DFT results

crystal; space group; system; functional; remark; result; expt.
CaCu5-type LaCo5; P6/mmm; +2% biaxial strain in the (0001) plane, other dimensions held; GGA-PBEsol; -; "density of states within about 0.2 eV of the Fermi energy 1.633 states/eV per atom; spin polarization near EF -81.30 %; maximum atom-resolved spin moment 1.591 μB; half-trace of the in-plane stress tensor (compression negative) 5.590 GPa"; unstrained LaCo5 (P6/mmm): ordered moment 1.76 μB (for Co, 293 K, time-of-flight neutron powder diffraction)
trigonal AlNbTiC; P-3m1, trigonal; ε_[1-100] = +2.4%, uniaxial; WC; doubtful: the k-mesh, or the interpolation on it, may be too coarse; density of states within about 0.2 eV of the Fermi energy 0.306 states/eV per atom; -
TiReS4; P-6m2; -; r²SCAN; -; "density of states within about 0.2 eV of the Fermi energy 0.485 states/eV per atom; spin polarization near EF 63.32 %; maximum atom-resolved spin moment 0.413 μB"; -
CuIn; P4/mmm; started as Cmmm; GGA-PBEsol; -; "density of states within about 0.2 eV of the Fermi energy 0.363 states/eV per atom; relative energy vs. the P4/mmm polymorph -2.22 meV per atom"; -